Calculated properties

compound & symmetry & case & functional & remark & result & lab value \\
\hline
ordered Hf$_{0.5}$Zr$_{0.5}$GeO$_4$ & Cm, monoclinic & - & DFT-PBE & - & m$_h$* (harmonic average over directions) 3.412 m0 & - \\
ordered Ta$_{0.5}$Nb$_{0.5}$C & Pmm2, orthorhombic & - & DFT (LDA) & doubtful: it includes the strain energy of another functional's geometry & E$_{rel}$ (reference: P$\bar{6}$m2 ordering, 25% unlike pairs) 0.144 meV per atom & - \\
gallium(II) telluride (GaTe) & - & nanosheet, +1% in-plane biaxial strain & DFT-PBE & - & m$_h$* (harmonic average over directions) 0.326 m0 & - \\
InMn$_3$Ti$_3$Sb & Amm2, orthorhombic & - & DFT-PBEsol & doubtful & crystal density 7.351 g/cm3; ⟨d$_{NN}$⟩ 2.527 Å; unit-cell parameter a 4.444 Å; length of lattice vector b 6.160 Å; c lattice constant 8.994 Å; avg. NN distance at the Sb site (12 neighbors) 2.838 Å & - \\
zinc aluminate spinel & Fd$\bar{3}$m, cubic & biaxial ε$_∥$ = -1.2%, (001) plane & rigid-ion Morse (force field) & - & volume 9 A^3/atom & unstrained ZnAl2O4 (Fd-3m): volume 9.44 Å³/atom (diffraction) \\
orthorhombic perovskite BTO & - & biaxial ε$_∥$ = -2.4%, (100) plane & DFT-PBE & - & unit-cell parameter a 4.044 Å; length of lattice vector b 5.659 Å; c lattice constant 5.710 Å; crystal density 5.926 g/cm3; ⟨d$_{NN}$⟩ 2.081 Å; smallest first-neighbour distance of titanium 1.866 Å & BaTiO3 (Amm2): a = 3.984, b = 5.674, c = 5.692 Å (diffraction, on the paper's own axes); unstrained BaTiO3 (phase not stated): density 5.9873 g/cm³ (powder, X-ray density, calcined at 900 C, X-ray diffraction) \\
VNbO$_4$ & P$\bar{6}$m2, hexagonal & - & DFT (LDA) & - & formation enthalpy -2.4 eV per atom & - \\
YIn$_3$Sc$_4$N$_8$ & Pm, monoclinic & - & MACE-MPA-0 (machine-learned potential) & without LO-TO splitting & highest optical phonon frequency at Γ 587 cm-1 & - \\
ScB$_5$N$_6$ & R32, rhombohedral & P = 1.5 GPa & hybrid DFT (HSE06) & - & calculated minimum direct band gap 3.943 eV & - \\
VTiNb$_2$S$_8$ & Cm, monoclinic & - & DFT-PBEsol & - & calculated energy gap 0.0 eV & - \\
scandium tantalate (ScTaO$_4$) & P$\bar{4}$m2, tetragonal & in the unit cell of YTaO$_4$ & GW (G₀W₀@PBE) & - & calculated minimum direct band gap 4.035 eV & - \\
ordered Sn$_{0.25}$Ge$_{0.25}$Si$_{0.5}$O$_2$ & Immm, orthorhombic & P = 3 GPa & PET-OMAD-S (machine-learned potential) & - & volume 9 A^3/atom & - \\
BaZrO3 & P4mm & at 8 GPa & GW (G₀W₀@PBE) & - & calculated energy gap 4.8 eV & BaZrO3 (Pm-3m) at ambient pressure: band gap 4.93 eV (powder, diffuse reflectance) \\
Sc$_4$Y$_3$N$_7$ & R$\bar{3}$m, rhombohedral & R$\bar{3}$m-type order, 43% pairs of dissimilar atoms & optB88-vdW & doubtful: it includes the strain energy of another functional's geometry & formation enthalpy -2.1 eV per atom & - \\
Fe$_4$SrKAs$_4$ & C2/m, monoclinic & uniaxial [001] strain of +1%, laterally clamped & DFT (LDA) & - & near-Fermi-level density of states (DOS, window half-width ≈ 0.2 eV) 0.788 states/eV per atom & - \\
SnCuIn$_2$ & P2$_1$/m, monoclinic & - & PET-MAD-S 1.6 (machine-learned potential) & - & lowest zone-centre optic mode frequency (negative when imaginary) 36.05 cm-1 & - \\